DFT results

Formula & Symmetry & System & Functional & Remark & Result & measured \\
\hline
Ti4AgCu3 & Amm2 & +1% (001) biaxial strain & GGA-PBE & - & D(E) averaged from about 0.2 eV below to about 0.2 eV above EF 0.632 states/eV per atom; strain energy per atom 1.626 meV/atom; average in-plane stress (tensile positive) 1.639 GPa & - \\
Al4TeSe2S & P3m1 & lattice parameters set to Ga4TeSe2S values & PBE+D3(BJ) & - & incompressibility 34 GPa & - \\
Sr2HfTaO6 & P4/mmm & - & r²SCAN & - & formation enthalpy -3.35 eV per atom & - \\
SrCaTi2O6 & I-42m & uniaxial strain ∥ [110]: -0.5% & r²SCAN & - & cell length a 5.431 Å; unit-cell parameter c 7.851 Å; volumetric mass density 4.581 g/cc; mean nearest-neighbour distance 2.060 Å; shortest Ca nearest-neighbour distance 2.451 Å; distance from calcium to the furthest atom in its first coordination sphere 2.716 Å & - \\
Zn3SeTe2 & I-4m2 & - & LDA & - & theoretical Eg (direct) 1.096 eV & - \\
SrTiO3 (strontium titanium trioxide) & Amm2 & uniaxial strain ∥ [001]: +3% & GGA-PBEsol & - & average volume per atom 12.1 Å^3/atom & unstrained SrTiO3 (Pm-3m): volume = 11.91 Å³/atom (diffraction) \\
gamma-copper monobromide & F-43m & - & HSE & - & theoretical VBM–CBM gap 2.13 eV & band gap = 3.08 eV (γ, 0 K, direct) \\
TaSbV2O10 & P4 & +1.6% (001) biaxial strain & RPBE & doubtful & electron band mass 1.21 m₀ & - \\
MgZn4CdO6 & C2 & - & GGA-PBEsol & - & cell length a 10.37 Å; lattice parameter b 4.633 Å; unit-cell parameter c 6.573 Å; volumetric mass density 5.476 g/cc; mean nearest-neighbour distance 1.988 Å; β (conventional cell) 108.3 deg & - \\
InP (indium monophosphide) & P63/mmc & - & LDA & - & theoretical VBM–CBM gap 0.00 eV & InP (F-43m): band gap = 1.3 eV (p-type) \\
NaCu3OS & R3m & - & PBE+U+D3 & doubtful & hole conductivity effective mass (directional harmonic mean) 1.824 m₀ & - \\
Li2SbNbO6 & P4/m & - & GGA-PBEsol & - & shear modulus (VRH average) 98.76 GPa; VRH-averaged elastic modulus E 244.2 GPa; stiffness matrix element C11 247.1 GPa; stiffness matrix element C12 122.2 GPa; stiffness matrix element C13 54.69 GPa & - \\
TaW & P2/m & - & EAM (force field) & - & average volume per atom 16.8 Å^3/atom & - \\
Ti2Si3C5 & P3m1 & - & GGA-PBE & - & electron band mass 0.70 m₀ & - \\
alpha-trizinc diphosphide & P42/nmc & - & GGA-PBE & - & hole conductivity effective mass (directional harmonic mean) 0.194 m₀ & - \\
LaBiAl2O6 & P42/mcm & - & r2SCAN+D3(BJ) & - & electron band mass 0.48 m₀ & - \\